Calculations on AuPS₂ in No. 8 (+2.4% [001] uniaxial strain, lateral dimensions fixed) with r2SCAN+D3(BJ) (remark: without LO-TO splitting) yield a highest zone-center phonon of 675 cm⁻¹.
Calculations on ordered In₀.₅Ga₀.₅P₀.₅As₀.₅ in No. 25 (-1.2% uniaxial deformation along [001]) with r2SCAN meta-GGA yield a longest distance from Ga to its first shell of neighbours of 2.461 Å and a mean transverse strain of 0.408 %.
Calculations on ZrAl₂ in No. 191 with HISS yield a volume of 18 Å³ per atom.
Calculations on FrRb₂Ag₃As₂ in No. 166 with r2SCAN meta-GGA yield an electron effective mass of 0.31 electron masses.
Calculations on CuInBi in No. 186 with HSE06 hybrid DFT yield a formation energy of 0.1 eV per atom.
With PBE0-1/3, we obtain for AlNbO₄ in No. 216 a calculated smallest direct gap of 8.122 eV.
Calculations on ordered Ga₀.₂₅Al₀.₇₅Sb₀.₂₅As₀.₇₅ in No. 160 (-1.2% uniaxial deformation along [11̄00]) with PET-OMAD-S (machine-learned potential) (remark: without LO-TO splitting) yield a highest zone-center phonon of 358 cm⁻¹.
Calculations on tetradymite-type Bi₂Te₂Se (-1.5% uniaxial deformation along [11̄00]) with GW (G₀W₀@r2SCAN) yield a calculated smallest direct gap of 0.711 eV. When unstrained Bi2Te2Se (kawazulite, rhombohedral tetradymite-type, R-3m) is measured, the band gap is 0.3 eV (single crystal, 295 K, infrared reflectance with Kramers-Kronig analysis).
With r2SCAN meta-GGA, we obtain for HfSi₂ in No. 181 (cell parameters taken from TaSi₂) a density of states within about 0.2 eV of the Fermi level of 0.311 states/eV per atom.
Calculations on ScPb₂TaO₆ in No. 38 with PET-OMAD-S (machine-learned potential) yield a volume of 14 Å³ per atom.
With HSE06 hybrid DFT, we obtain for TaRhNi in No. 194 a lowest optical phonon at the zone centre (negative if imaginary) of 92.15 cm⁻¹.
With AM05, we obtain for LaPO₃ in No. 160 a hole mass (harmonic mean over directions) of 1.423 m_e.
With rev-vdW-DF2, we obtain for HfRhCuSi2 in I-4m2 a density of states within about 0.2 eV of the Fermi level of 0.433 states/eV per atom.
With DFT (PBEsol), we obtain for KSbTe₂ in No. 166 (remark: doubtful) a hole mass (harmonic mean over directions) of 1.033 m_e.
With r2SCAN meta-GGA, we obtain for BaSrAuGa in R3m (remark: doubtful) a resistivity times mean free path, ρλ (along c) of 41.89 10⁻¹⁶ Ω m².
Calculations on Y2ZrCu3 in P-3m1 with PET-OMat-S (machine-learned potential) yield a shear modulus (Hill average) of 29.56 GPa, a Young's modulus (Hill average) of 78.98 GPa, an elastic constant C11 of 126.8 GPa, an elastic constant C12 of 59.97 GPa, an elastic constant C13 of 58.64 GPa and an elastic constant C33 of 115.1 GPa.
With rVV10, we obtain for ZrSn₃Te₇Se in No. 6 a mean distance from Se to its 3 nearest neighbours of 2.847 Å and a mean distance from Te to its 3 nearest neighbours of 3.071 Å.
Calculations on SrZnOS in No. 186 with PET-MAD-S 1.6 (machine-learned potential) yield a lowest optical phonon at the zone centre (negative if imaginary) of 65.31 cm⁻¹, a mean lattice thermal conductivity at 300 K of 4.936 W/(m K), a lattice thermal conductivity across the c axis at 300 K of 5.314 W/(m K), a lattice thermal conductivity along the c axis at 300 K of 4.178 W/(m K) and a mean lattice thermal conductivity at 300 K with a single isotope of each element of 5.013 W/(m K).
With DFT (PBEsol), we obtain for CuAlCl₄ in No. 82 a lowest optical phonon at the zone centre (negative if imaginary) of 56.40 cm⁻¹.
With r2SCAN meta-GGA, we obtain for La₂FeZnO₆ in No. 148 (remark: doubtful; without LO-TO splitting) a highest zone-center phonon of 643 cm⁻¹.
With DFT (PBEsol), we obtain for HfMoSi₂C₄ in No. 156 (+1% equibiaxial strain in (0001)) a lowest optical phonon at the zone centre (negative if imaginary) of 36.60 cm⁻¹.
Calculations on ScInS₂ in No. 194 with N12 yield an elastic Debye temperature of 315.6 K.
With CAM-B3LYP, we obtain for antiperovskite Ba3SnO in Pm-3m a calculated band gap of 1.9 eV.
With r2SCAN meta-GGA, we obtain for SbB₃P₂As₂ in No. 156 (cell parameters taken from AlB₃P₂As₂) a calculated band gap of 0.0 eV.
With LAK, we obtain for Zr2WN3 in P-3m1 (remark: doubtful: it includes the strain energy of another functional's geometry) a formation energy of -1.1 eV per atom.
With DFT (PBEsol), we obtain for rutile VO2 in P42/mnm (+2% uniaxial strain along [110]) (remark: without LO-TO splitting) a highest zone-center phonon of 678 cm⁻¹. Experimentally, unstrained VO2 (low-temperature phase, P21/c) has a highest zone-centre phonon of 710 cm⁻¹ (infrared-active, E perpendicular to a_m, infrared spectroscopy).
Calculations on VMoSi₄ in No. 12 (cell parameters taken from TaMoSi₄) with DFT (PBEsol) yield a phonon-limited resistivity at 300 K of 21 μΩ cm.
Calculations on SrAg₂Ga in No. 166 with HSE06 hybrid DFT yield a lowest optical phonon at the zone centre (negative if imaginary) of 44.21 cm⁻¹.
With HSE12s, we obtain for YZrSb in No. 139 a density of states within about 0.4 eV of the Fermi level of 0.825 states/eV per atom.
With rVV10, we obtain for LuHI in No. 166 a bulk modulus of 35 GPa.
Calculations on PdAl in P213 with PET-MAD-S 1.6 (machine-learned potential) yield a lowest optical phonon at the zone centre (negative if imaginary) of 120.8 cm⁻¹.
Calculations on Ge₇Sb in No. 160 with HSEsol yield a volume of 20 Å³ per atom.